Computed values

Within PET-OMat-S (machine-learned potential), Sr4NiPtZn2N2 [No. 139] is found to have a volume of 22.1 Å³ per atom.
CdHg2ZnS3Se [No. 6] was studied in PBEsol, where its volume equals 24.3 Å³ per atom.
Within PBEsol, Ti2PtNiAl2 [No. 187] is found to have a volume of 14.3 Å³ per atom.
Within PBEsol, RbK4AuP2 [R-3m] is found to have a volume of 29.9 Å³ per atom.
Within SevenNet-0 (machine-learned potential), CdMg2Te3 [No. 44] is found to have a volume of 35.0 Å³ per atom.
Experiment gives unstrained BaAl2O4 (P6322) a volume of 14.88 Å³/atom (diffraction). Within PBEsol, paraelectric BaAl2O4 (uniaxial strain ε = -1.5% along [0001]) is found to have a volume of 14.7 Å³ per atom.
Within PET-OMAD-S (machine-learned potential), IrRhCuGa [No. 216] is found to have a volume of 13.0 Å³ per atom.
full-Heusler Ba2AuSb was studied in LDA, where its volume equals 32.4 Å³ per atom.
PdPtGe2 [No. 31] was studied in HSE12s, where its volume equals 16.1 Å³ per atom.
Within OFR2, Mg6AlGe [No. 123] is found to have a volume of 19.7 Å³ per atom.
V2TaNbC4 [No. 10] was studied in OFR2, where its volume equals 10.1 Å³ per atom.
Experimentally, unstrained ZnAl2Se4 (I-4) has a volume of 23.58 Å³/atom (diffraction). Within r²SCAN, ZnAl2Se4 [No. 111] (uniaxial strain ε = +1.5% along [110]) is found to have a volume of 24.1 Å³ per atom.
Within PBEsol, Na5LiO6 [No. 155] is found to have a volume of 12.1 Å³ per atom.
Cu3YAl2O6 [No. 12] was studied in optPBE-vdW, where its volume equals 11.9 Å³ per atom.
Within PBEsol, Ca4MgSe5 [No. 166] is found to have a volume of 24.2 Å³ per atom.
Ti3Te4 [No. 166] was studied in rVV10, where its volume equals 26.4 Å³ per atom.
Within SCAN+rVV10, RhPt3 [No. 123] is found to have a volume of 14.4 Å³ per atom.
GaAlSeS [No. 156] was studied in optB88-vdW, where its volume equals 23.6 Å³ per atom.
Within LDA, VNO [No. 14] is found to have a volume of 8.6 Å³ per atom.
Within MACE-MPA-0 (machine-learned potential), Pb3HgTe4 [No. 160] is found to have a volume of 44.8 Å³ per atom.
Mg4NiTl [No. 97] was studied in PBEsol, where its volume equals 20.0 Å³ per atom.
Within MACE-MPA-0 (machine-learned potential), Nb2NiSi2 [No. 71] is found to have a volume of 14.2 Å³ per atom.
Within PET-OMat-S (machine-learned potential), stannite Cu2ZnSiTe4 [No. 121] is found to have a volume of 27.3 Å³ per atom.
Ni2AuCu [No. 12] was studied in HISS (remark: doubtful), where its volume equals 13.6 Å³ per atom.